Al6N2P2SbAs in P1, #1 | DFT (PBEsol) (remark: doubtful: it relaxed to a cell whose proportions differ from the given one's by over 8%) | electronic density of states near the Fermi level (within about 0.4 eV): 0.098 states/eV per atom | VRH shear modulus G: 47.48 GPa | VRH Young's modulus: 122.0 GPa | highest Γ-point phonon frequency of the simulation cell: 661.7 cm^-1 | mixing energy relative to Al3NPSb and Al3NPAs in the Cm structure: 12.14 meV per atom | Poisson's ratio from the Hill-averaged bulk and shear moduli: 0.285
Sc4CuRuAg4 in Cmmm, #65 | r2SCAN meta-GGA | electronic density of states near the Fermi level (within about 0.4 eV): 0.537 states/eV per atom | VRH shear modulus G: 37.49 GPa | VRH Young's modulus: 100.7 GPa | highest Γ-point phonon frequency of the simulation cell: 256.0 cm^-1 | Poisson's ratio from the Hill-averaged bulk and shear moduli: 0.343 | longitudinal acoustic velocity (polycrystalline average): 4.661 km s⁻¹
ordered NiSn0.5Ge1.5 in Pn-3m, #224 | DFT (PBEsol) (remark: doubtful) | electronic density of states near the Fermi level (within about 0.4 eV): 0.368 states/eV per atom
TaNbAu3 in Cmcm | DFT (PBEsol) | electronic density of states near the Fermi level (within about 0.4 eV): 0.687 states/eV per atom | VRH shear modulus G: 60.81 GPa | VRH Young's modulus: 165.4 GPa | highest Γ-point phonon frequency of the simulation cell: 198.5 cm^-1 | mixing energy relative to Nb2Au3 and Ta2Au3 in the I4/mmm structure: -1.832 meV per atom | Poisson's ratio from the Hill-averaged bulk and shear moduli: 0.360
ScAgIn in Pm | r2SCAN+SOC | electronic density of states near the Fermi level (within about 0.4 eV): 0.658 states/eV per atom
BaAg2GeSi in Fmm2, #42 | HSE12s | electronic density of states near the Fermi level (within about 0.4 eV): 0.327 states/eV per atom
Sr4Pt in P2/m, #10 | DFT-LDA | electronic density of states near the Fermi level (within about 0.4 eV): 0.775 states/eV per atom
Pt2Pd2Co3Ni in C2/m, #12 | DFT (PBEsol) | electronic density of states near the Fermi level (within about 0.4 eV): 1.267 states/eV per atom | electron spin polarization in an energy window around EF: -63.09 % | VRH shear modulus G: 107.1 GPa | VRH Young's modulus: 278.4 GPa | highest Γ-point phonon frequency of the simulation cell: 266.5 cm^-1 | highest spin moment of any atom: 1.895 μB
Mg5Gd in P2/m, #10 | r2SCAN meta-GGA (remark: doubtful: it relaxed to a cell whose proportions differ from the given one's by over 8%) | electronic density of states near the Fermi level (within about 0.4 eV): 0.534 states/eV per atom | electron spin polarization in an energy window around EF: -1.14 % | highest Γ-point phonon frequency of the simulation cell: 246.3 cm^-1 | highest spin moment of any atom: 7.511 μB
delta′-NbN in P63/mmc | rMGGAC | electronic density of states near the Fermi level (within about 0.4 eV): 0.177 states/eV per atom
YScSn2 in Pm, #6 | MS-B86bl | electronic density of states near the Fermi level (within about 0.4 eV): 0.567 states/eV per atom
Nb3AlCN in P-3m1, #164 | DFT (PBEsol) | electronic density of states near the Fermi level (within about 0.4 eV): 0.422 states/eV per atom | VRH shear modulus G: 122.2 GPa | VRH Young's modulus: 308.7 GPa | elastic constant C11: 361.0 GPa | elastic constant C12: 152.0 GPa | elastic constant C13: 143.7 GPa
MnGa4 in Im-3m | OFR2 | electronic density of states near the Fermi level (within about 0.4 eV): 0.301 states/eV per atom | highest spin moment of any atom: 1.425 μB; vs observed: ordered moment = 0.8 μB (cubic PtHg4 type, for Mn, 1.5 K, neutron powder diffraction)
Nb5VN3 in Cm, #8 | r2SCAN+rVV10 | electronic density of states near the Fermi level (within about 0.4 eV): 0.458 states/eV per atom
TaNbCo4Al6 in I4/mmm, #139, under biaxial strain of -0.5% in the (100) plane | r2SCAN meta-GGA | electronic density of states near the Fermi level (within about 0.4 eV): 0.482 states/eV per atom | strain energy: 0.686 meV per atom | half-trace of the in-plane stress tensor (compression negative): -1.661 GPa
ScInTe2 in Cm, #8 | r2SCAN meta-GGA | electronic density of states near the Fermi level (within about 0.4 eV): 0.227 states/eV per atom
Cu2Pb3GeAs6 in P1, #1 | DFT (PBEsol) | electronic density of states near the Fermi level (within about 0.4 eV): 0.251 states/eV per atom | highest Γ-point phonon frequency of the simulation cell: 248.4 cm^-1 | mixing energy relative to CuGe2As3 and CuPb2As3 in the Cc structure: 11.13 meV per atom
SrZnIn in C2/m, #12 | HSE06 hybrid DFT | electronic density of states near the Fermi level (within about 0.4 eV): 0.420 states/eV per atom | highest Γ-point phonon frequency of the simulation cell: 158.7 cm^-1
Nb4AsP3 in Cm | SOGGA | electronic density of states near the Fermi level (within about 0.4 eV): 0.247 states/eV per atom
MgMn3AuSn in R3m, #160 | N12 (remark: not the ground state; doubtful) | electronic density of states near the Fermi level (within about 0.4 eV): 1.212 states/eV per atom
Pt4Al3GaGe4 in P-43m, #215 | AM05 (remark: doubtful) | electronic density of states near the Fermi level (within about 0.4 eV): 0.357 states/eV per atom
Rh6ZnAgGa4 in I4/mmm, #139 | optB88-vdW | electronic density of states near the Fermi level (within about 0.4 eV): 0.348 states/eV per atom
L10 NbIr | HSE06 hybrid DFT | electronic density of states near the Fermi level (within about 0.4 eV): 0.641 states/eV per atom
IrRhPt10 in C2/m, #12, under biaxial strain of +1.5% in the (001) plane | r2SCAN meta-GGA | electronic density of states near the Fermi level (within about 0.4 eV): 1.469 states/eV per atom | strain energy: 5.266 meV per atom | half-trace of the in-plane stress tensor (compression negative): 3.765 GPa